First-principles data

We ran RS-DDH on SrLa₂TiO₆ in R-3 and found that its calculated band gap is 5.16 eV.
When AuCuFe2O4 in P-6m2 (+2.4% biaxial strain in the (0001) plane, other dimensions held) is calculated with LAK, the calculated band gap is 0.33 eV.
Measurements on AsSb (R3m) find a band gap of 0 eV (metallic, no gap). We ran vdW-DF3-opt1 on AsSb in P6₃/mmc and found that its calculated band gap is 0.00 eV.
When CaUO4 in R-3m is calculated with M06-SX, the calculated band gap is 4.54 eV.
As measured, ZnSe (F-43m) has a band gap of 2.8 eV (0 K). We ran DFT-PBEsol on ZnSe and found that its calculated band gap is 1.23 eV.
When Y₂PtZn in P4/mmm (lattice fixed to that of Y₂NiZn) is calculated with AM05, the calculated band gap is 0.00 eV.
When Sn₃P₄ in P-43m is calculated with DFT (LDA), the calculated band gap is 0.55 eV.
We ran PBE0@PBE on SnMg2F6 in P-62m (-1% uniaxial strain along [0001]) and found that its calculated band gap is 5.79 eV.
We ran HSEsol on L12 TiPd₃ ((111) biaxial strain, ε = -1%) and found that its calculated band gap is 0.00 eV.
When triclinic CaGe₂O₅ is calculated with M06, the calculated band gap is 5.31 eV.
When MgSc₂SnO₆ in P-3m1 is calculated with DFT (LDA), the calculated band gap is 0.93 eV.
When Ta₅Cr₄ in I4/mmm (-3% equibiaxial strain in (110), other strain components zero) is calculated with DFT-r2SCAN, the calculated band gap is 0.00 eV.